Calculated properties

Li₅Mn₂NiO₈ (#12) by r²SCAN+U → volume 8.2 Å³ per atom
Y3MnNi8 (R3m) by DFT (r2SCAN) → volume 14.3 Å³ per atom
FeO₇Sb₃ (#4) by DFT (r2SCAN) → volume 13.2 Å³ per atom
Zr3TiGe4O12 (Pm) by r²SCANh → volume 13.7 Å³ per atom
Na₄S₅Zn₃ (#5) by DFT (r2SCAN) → volume 20.8 Å³ per atom
CuMn₂S₄ (#227) by DFT (r2SCAN) → volume 17.3 Å³ per atom
Al₉CaMn₃ (#12) by DFT (r2SCAN) → volume 16.0 Å³ per atom
Sb₂Se₂Te (#166) by r²SCAN+rVV10 → volume 29.0 Å³ per atom; vs experiment: Sb2Se2Te (R3m): volume 28.79 Å³/atom (diffraction)
BrO₃Rb (#160) by DFT (r2SCAN) → volume 18.0 Å³ per atom
CSeTi₃ (#63) by DFT (r2SCAN) → volume 13.8 Å³ per atom
Cd2P3Cl (C2/c) by hybrid DFT (HSE06) → volume 22.9 Å³ per atom; vs experiment: Cd2P3Cl (Cc): volume 22.13 Å³/atom (diffraction)
Ga₂Ge₂Se₅ (#33) by DFT (r2SCAN) → volume 26.3 Å³ per atom
CuGa₅Te₈ (#111) by DFT (r2SCAN) → volume 30.4 Å³ per atom
Ag₃Li₁₃ (#38) by DFT (r2SCAN) → volume 17.8 Å³ per atom
Pd₂Sc (#70) by DFT (r2SCAN) → volume 16.6 Å³ per atom
Ga₂S₂Te (#109) by r²SCAN+rVV10 → volume 25.4 Å³ per atom
NiPt₂Ta (#59) by DFT (r2SCAN) → volume 14.5 Å³ per atom
RbPbI3 (Pnma) by HSE06+D3 → volume 40.6 Å³ per atom
Bi₂CeO₄Se (#123) by r²SCAN+rVV10 → volume 16.5 Å³ per atom
Ag₂BGaTe₄ (#82) by hybrid DFT (HSE06) → volume 27.5 Å³ per atom
La₂Zn₁₇ (#166) by DFT (r2SCAN) → volume 16.3 Å³ per atom; vs experiment: volume 16.89 Å³/atom (diffraction)
MoSb14O24 (P1) by hybrid DFT (HSE06) → volume 19.5 Å³ per atom
La₅SbTe₄ (#87) by r²SCAN+rVV10 → volume 33.9 Å³ per atom
HfN₅Sc₅ (#12) by DFT (r2SCAN) → volume 12.5 Å³ per atom